- Ti5Be2B4 (space group Immm): r²SCAN E_f -0.69 eV per atom
- chalcopyrite ZnSiP2 (space group I-42d): r²SCAN E_f -0.40 eV per atom; vs expt.: formation enthalpy = -123.9 kJ/mol
- UGa2 (space group P6/mmm): GGA-PBE E_f -0.09 eV per atom; vs expt.: formation enthalpy = -0.419 eV per atom (give or take 0.062, at 298 K, by liquid gallium solution calorimetry)
- BaBiO(BO3) (space group C2/m): r²SCAN E_f -2.32 eV per atom